{"formula": "Mg2TiCu", "sg": "I4/mmm", "xc": "BLYP", "average volume per atom [Å³/atom]": 18}
{"formula": "Pb2GeSiS8", "sg": "C2/m", "xc": "r²SCAN+rVV10", "average volume per atom [Å³/atom]": 22}
{"formula": "Ga4TeSeS2", "sg": "Cm", "xc": "r²SCAN+D3(BJ)", "hole effective mass (harmonic mean over directions) [mₑ]": 0.372, "highest phonon frequency at q = 0 for the cell used in the calculation [cm-1]": 343.1, "mixing energy relative to Ga2SeS and Ga2TeS in the C2/m structure [meV per atom]": 8.87}
{"formula": "MgSnZn2O4", "sg": "Pmm2", "xc": "rVV10", "conduction-band effective mass [mₑ]": 0.60}
{"formula": "YLaSi2", "sg": "Amm2", "xc": "PET-OMat-S (machine-learned potential)", "lowest Γ-point phonon frequency excluding acoustic modes (imaginary reported as negative) [cm-1]": 129.9}
{"formula": "Zr2NiPb", "sg": "P2_1/m", "xc": "HSE06", "average volume per atom [Å³/atom]": 21}
{"formula": "BaAl3Si", "sg": "I4mm", "case": "lattice fixed to that of BaGa3Si", "xc": "PBEsol", "electronic DOS in a window of about ±0.2 eV centered on the Fermi energy [states/eV per atom]": 0.277, "Drude plasma energy ħω_p averaged over directions [eV]": 4.423, "in-plane Drude plasma frequency [eV]": 5.099, "c-axis Drude plasma frequency [eV]": 2.589, "(ρλ)_avg over directions [10⁻¹⁶ Ω m²]": 20.54, "ρλ perpendicular to the c-axis [10⁻¹⁶ Ω m²]": 16.10}
{"formula": "CaAl2B2O7", "sg": "R32", "case": "2 GPa", "xc": "MACE-MPA-0 (machine-learned potential)", "average volume per atom [Å³/atom]": 13}
{"formula": "Cd4SnSiO8", "sg": "I-4", "xc": "r2SCAN", "hole effective mass (harmonic mean over directions) [mₑ]": 2.203}
{"formula": "FrK3Br4", "sg": "Cmmm", "case": "lattice fixed to that of FrRb3Br4", "xc": "PBEsol", "theoretical band-gap energy [eV]": 3.9}
{"formula": "KCsLi2S2", "sg": "P4mm", "xc": "PBEsol", "hole effective mass (harmonic mean over directions) [mₑ]": 1.048, "VRH shear modulus G [GPa]": 13.51, "polycrystalline Young's modulus (Hill) [GPa]": 33.64, "elastic stiffness coefficient c11 [GPa]": 52.74, "elastic stiffness coefficient c12 [GPa]": 8.76}
{"formula": "Y2AgSn", "sg": "P4/mmm", "xc": "PET-OMAD-S (machine-learned potential)", "elastic stiffness coefficient c44 [GPa]": 40.38, "ν_VRH": 0.323, "polycrystalline longitudinal elastic wave velocity vl [km/s]": 3.760, "polycrystalline transverse sound velocity [km/s]": 1.922, "Debye temperature derived from elastic moduli [K]": 221.4}
{"formula": "SrCuLaSe3", "sg": "P2_1/m", "xc": "PET-OMAD-S+D3(BJ) (machine-learned potential)", "incompressibility [GPa]": 50}
{"formula": "La4Ti3O12", "sg": "R-3", "case": "+2.25% biaxial strain in the (0001) plane", "xc": "r2SCAN", "average volume per atom [Å³/atom]": 13, "expt.": "unstrained La4Ti3O12 (R-3): volume = 12.33 Å³/atom (diffraction)"}
{"formula": "AgSr2LaSe4", "sg": "P2/m", "xc": "HSE06", "theoretical minimum direct energy gap [eV]": 2.237, "hole effective mass (harmonic mean over directions) [mₑ]": 0.558, "VRH shear modulus G [GPa]": 22.51, "polycrystalline Young's modulus (Hill) [GPa]": 58.49, "ν_VRH": 0.299, "polycrystalline longitudinal elastic wave velocity vl [km/s]": 3.846}
{"formula": "Ba2SbAs3Bi2", "sg": "P1", "xc": "PBEsol", "theoretical band-gap energy [eV]": 0.0}
{"formula": "NbTi3CN3", "sg": "P3m1", "xc": "PBEsol", "Debye temperature derived from elastic moduli [K]": 744.1}
{"formula": "In4NP2As", "sg": "R3m", "xc": "v2-sregTM", "electronic DOS in a window of about ±0.2 eV centered on the Fermi energy [states/eV per atom]": 0.072}
{"formula": "CaO3", "sg": "Aea2", "xc": "PBEsol", "remark": "without LO-TO splitting", "highest-frequency Γ mode without LO–TO splitting [cm-1]": 923}
{"formula": "BeMg3S2Se2", "sg": "R3m", "xc": "PET-OMAD-S (machine-learned potential)", "lowest Γ-point phonon frequency excluding acoustic modes (imaginary reported as negative) [cm-1]": 41.37}
{"formula": "Ir2ZnGa", "sg": "P4/mmm", "case": "on the lattice of Ir2ZnAl", "xc": "HISS+SOC", "electronic DOS in a window of about ±0.2 eV centered on the Fermi energy [states/eV per atom]": 0.171, "average vF [10⁵ m/s]": 11.25}
{"formula": "Pb5GeTe6", "sg": "C2/m", "xc": "PBEsol", "E_form [eV/atom]": -0.3}
{"formula": "NbRuPtCu", "sg": "Pmmm", "xc": "LDA", "average volume per atom [Å³/atom]": 14}
{"formula": "Zn2SSe", "sg": "P-4m2", "case": "at 3 GPa", "xc": "MACE-MPA-0 (machine-learned potential)", "lowest Γ-point phonon frequency excluding acoustic modes (imaginary reported as negative) [cm-1]": 57.76}